First-principles data

We ran DFT (r2SCAN) on Ca$_2$Pb$_4$Se$_3$S$_3$ (P2/m) and found that its compression modulus is 55 GPa.
When Y3Co7Au2 (R-3m) is calculated with hybrid DFT (HSE06), the net magnetic moment μ is 1.0 Bohr magnetons per atom.
We ran rev-vdW-DF2 on MgGeO$_2$ (I4mm) and found that its m$_e$* is 0.69 m_0.
When Cr$_2$Rh$_2$C (chromium rhodium carbide) (R-3m) is calculated with vdW-DF2, the electronic DOS in a window of about ±0.2 eV centered on the Fermi energy is 1.070 states/eV per atom.
We ran DFT (r2SCAN) on the Au-Al compound Au$_4$Al$_5$ (P-1) and found that its mean atomic volume is 16 Å³ per atom.
We ran DFT-PBEsol on MgZn2S3 (P-3m1) and found that its mean atomic volume is 16 Å³ per atom.
When ZrGe2O6 (P-31m) is calculated with DFT (LDA) (remark: doubtful), the hole effective mass (harmonic mean over directions) is 1.842 m_0.
We ran PBEsol+SOC on Mn5B6 (Cmmm) (spins ferromagnetic) (remark: doubtful: the result may owe much to the strain of another method's geometry) and found that its highest spin magnetic moment among all atomic sites is 1.897 μ_B.
When Pb$_3$CdS$_2$Se$_2$ (R3m) ((11-20) in-plane biaxial strain of -1.5%) is calculated with DFT-PBEsol (remark: doubtful), the m$_e$* is 0.14 m_0.
We ran r2SCAN+D3(BJ) on C6Al2Cl10N2S4 (P-1) (at 1 GPa) (remark: without LO-TO splitting) and found that its top zone-centre optical mode is 1545 cm-1.
When Mn$_2$Ga$_2$S$_5$ (manganese gallium sulfide) (P-3m1) (AFM, alternating (11-20) planes) is calculated with hybrid DFT (HSE06), the calculated band gap E$_g$ is 1.3 eV. In the lab, Mn2Ga2S5 (P-3m1) shows a band gap of 1.58 eV (powder, diffuse reflectance).
When the Sr-Mg-Hg compound SrMg$_2$Hg$_6$ (Immm) (under biaxial strain of +3.6% in the (001) plane, other dimensions fixed) is calculated with DFT-PBEsol, the electronic DOS in a window of about ±0.2 eV centered on the Fermi energy is 0.385 states/eV per atom and the direction-averaged in-plane stress σ$_{ip}$ (positive for tension) is 2.603 GPa.
When the Nb-Au compound Nb$_4$Au$_3$ (P6/mmm) is calculated with hybrid DFT (HSE06), the compression modulus is 191 GPa.
When Li7Sn (P-1) (on the lattice of Li7Al) is calculated with DFT (r2SCAN), the electronic DOS in a window of about ±0.2 eV centered on the Fermi energy is 0.293 states/eV per atom, the G$_{VRH}$ is 9.97 GPa, the modulus of elasticity (Hill average) is 25.94 GPa, the ν$_H$ is 0.301, the polycrystalline longitudinal sound velocity is 4.326 km s⁻¹ and the transverse sound velocity v$_t$ of the polycrystalline aggregate is 2.310 km s⁻¹.
We ran rev-vdW-DF2 on TeAsBr (P3m1) and found that its hole effective mass (harmonic mean over directions) is 0.586 m_0, its G$_{VRH}$ is 17.59 GPa, its modulus of elasticity (Hill average) is 43.86 GPa, its ΔE relative to C2/m is -33.53 meV atom⁻¹ and its ν$_H$ is 0.247.
We ran DFT (r2SCAN) on Sr2In2Bi (Cmmm) and found that its crystallographic density D$_x$ is 6.262 g/cm3, its average nearest-neighbor distance ⟨d$_{NN}$⟩ is 3.206 Å, its lattice parameter along the a axis is 4.810 Å, its unit-cell parameter b is 16.44 Å, its lattice constant c is 4.117 Å and its avg. NN distance at the In site (9 neighbors) is 3.366 Å.